Calculated properties

compound & space group & method & result & measured \\
\hline
Hg4ZnTe5 & I-4m2 & Stillinger-Weber (force field) & elastic constant C44 17.51 GPa; Poisson's ratio (Hill average) 0.346; longitudinal speed of sound in a polycrystal 2.899 km/s; transverse speed of sound in a polycrystal 1.407 km/s; elastic Debye temperature 147.4 K & - \\
NiAgCu2 & P-3m1 & MACE-MPA-0 (machine-learned potential) & elastic constant C44 33.20 GPa; Poisson's ratio (Hill average) 0.346; longitudinal speed of sound in a polycrystal 4.345 km/s; transverse speed of sound in a polycrystal 2.107 km/s; elastic Debye temperature 296.8 K & - \\
Cs2 F1 I1 & P4/mbm & PET-MAD-S 1.6+D3(BJ) (machine-learned potential) & elastic constant C44 7.54 GPa & - \\
ordered Hf₀.₈Zr₀.₂N & I4/mmm & MACE-MPA-0 (machine-learned potential) & elastic constant C44 104.2 GPa; Poisson's ratio (Hill average) 0.300 & - \\
Cd2HgSe3 & P3m1 & PET-OMat-S (machine-learned potential) & elastic constant C44 13.02 GPa; Poisson's ratio (Hill average) 0.345; longitudinal speed of sound in a polycrystal 3.227 km/s; transverse speed of sound in a polycrystal 1.569 km/s; elastic Debye temperature 168.5 K & - \\
MnFeNi2 & I-4m2 & PET-OMat-S (machine-learned potential) & elastic constant C44 133.4 GPa & - \\
As1 Ga1 In1 N1 & R3m & PET-OMat-S (machine-learned potential) & elastic constant C44 25.85 GPa; Poisson's ratio (Hill average) 0.397; Vickers hardness (empirical estimate) 2.223 GPa; longitudinal speed of sound in a polycrystal 3.845 km/s; transverse speed of sound in a polycrystal 1.591 km/s; elastic Debye temperature 199.1 K & - \\
magnesium metasilicate (MgSiO₃) & R32 & GGA-PBE & elastic constant C44 119.0 GPa; highest zone-centre vibration of the computed cell 801.4 cm⁻¹; Poisson's ratio (Hill average) 0.251; longitudinal speed of sound in a polycrystal 9.874 km/s; transverse speed of sound in a polycrystal 5.694 km/s; elastic Debye temperature 907.4 K & MgSiO3 (Pbca): Debye temperature = 732 K (single crystal, from elastic constants, mean sound speed from measured single-crystal elastic constants); MgSiO3 (Pnma): longitudinal speed of sound = 11.03 km/s (isotropic average of Brillouin elastic constants); MgSiO3 (orthorhombic): Poisson's ratio = 0.216 (single crystal, 298 K, Hill average from single-crystal elastic constants, Brillouin scattering); MgSiO3 (perovskite, Pnma): transverse speed of sound = 6.58 km/s (298 K) \\